{"compound": "Na3CrO4", "system": "(100)-oriented slab, film thickness ~10 Å, plane indexed on the ordered lattice, S replacing the outermost O atoms", "method": "GGA-PBEsol", "mean nearest-neighbour distance [Å]": 1.978, "thickness t measured between outermost atomic centres [Å]": 9.490, "separation between a replacement atom and the closest atom in the rest of the thin film [Å]": 2.166}
{"compound": "Al2BP2As", "space_group": "I-4m2", "method": "PET-MAD-S 1.6+D3(BJ) (machine-learned potential)", "remark": "without LO-TO splitting", "highest phonon wavenumber at q = 0 (without LO–TO splitting) [cm^-1]": 653}
{"compound": "ThOPo", "space_group": "P4/nmm", "system": "two-dimensional structure, 1L", "method": "optPBE-vdW", "conduction band minimum below the vacuum level [eV]": 4.47}
{"compound": "EuCuOSe", "space_group": "P4/nmm", "method": "GGA-PBEsol", "V/N [Å³ per atom]": 16.8}
{"compound": "MnAl5", "space_group": "P6_322", "system": "(10-10) surface, slab thickness = 8.2 Å", "method": "PET-OMat-S (machine-learned potential)", "surface formation energy [J/m^2]": 1.40}
{"compound": "Nb3CrAl2C2", "space_group": "P3m1", "system": "(11-20) surface, slab thickness = 7.6 Å", "method": "GGA-PBEsol", "magnetic moment per atom [Bohr magnetons per atom]": 0.09}
{"compound": "ordered AlP0.25As0.75", "space_group": "P3m1", "system": "(11-20) surface, slab thickness = 6.0 Å", "method": "GGA-PBEsol", "surface formation energy [J/m^2]": 0.82}
{"compound": "Fe3Sn", "space_group": "P6_3/mmc", "system": "(10-10) surface, slab thickness = 13.9 Å", "method": "r²SCAN", "E_vac − E_F [eV]": 4.55}
{"compound": "NaAgC2", "space_group": "P4/mmm", "method": "GGA-PBEsol", "remark": "without LO-TO splitting", "highest phonon wavenumber at q = 0 (without LO–TO splitting) [cm^-1]": 1987, "measured": "highest zone-centre phonon = 1965 cm⁻¹ (powder, Raman)"}
{"compound": "Y3Zn2Al3", "space_group": "Cmcm", "method": "MACE-MPA-0 (machine-learned potential)", "ΔE_f [eV/atom]": -0.46}
{"compound": "ordered SrMg0.8Zn0.2", "space_group": "P4/mmm", "system": "(101) surface, slab thickness = 4.0 Å", "method": "HSE", "electronic density of states near the Fermi level (within about 0.2 eV) [states/eV per atom]": 0.999}
{"compound": "Ag3Cu", "space_group": "R-3m", "system": "(11-20) surface, slab thickness = 12.7 Å", "method": "r²SCAN", "mean nearest-neighbour distance [Å]": 2.657, "film thickness measured between the outermost atomic centers [Å]": 11.52, "minimum interatomic distance [Å]": 2.440}